GGA-PBEsol predicts that Fe2Bi2O7 [C2/m] has a density ρ of 6.251 g cm⁻³, an a of 8.445 Å, a b-axis lattice constant of 7.464 Å, a c of 5.656 Å, a lattice angle β of the conventional cell of 107.0 degrees and a ⟨d⟩ from the Bi site to its 4 NNs of 2.294 Å.
HSEsol predicts that K3NaN4F2 [Cm] has a volume per atom of 16.4 Å³ per atom.
GGA-PBEsol predicts that Na3MnH6 [R-3] (-2.4% biaxial strain in the (11-20) plane) has a highest spin moment of any atom of 1.671 μ_B, a strain energy Es of 2.496 meV/atom and an average in-plane stress (σxx + σyy)/2 (tensile > 0) of -1.632 GPa.
r²SCANh predicts that Cs2MoF5 [P4/mmm] (-0.75% biaxial strain in the (001) plane) (remark: not the ground state) has a calculated bandgap of 3.03 eV.
Experiment gives unstrained Mg2SiO4 (spinel, Fd-3m) a highest zone-centre phonon of 837 cm⁻¹ (powder, micro-Raman). r2SCAN meta-GGA gives spinel dimagnesium silicate (+2% biaxial strain in the (110) plane) (remark: without LO-TO splitting) a maximum zone-center phonon frequency (no LO-TO splitting) of 811 cm⁻¹.
HSE06 hybrid DFT predicts that Mn2CoSn [F-43m] has a volume per atom of 15.2 Å³ per atom.
r2SCAN meta-GGA predicts that Na4Be4AsP3 [Imm2] has a density ρ of 2.345 g cm⁻³, a ⟨dNN⟩ of 2.437 Å, an a of 3.712 Å, a b-axis lattice constant of 17.55 Å, a c of 6.430 Å and an average distance between P and its 3 nearest neighbours of 2.133 Å.
HSE06 hybrid DFT predicts that Rb2SiGeH6 [Pm] has a formation enthalpy of -0.15 eV per atom.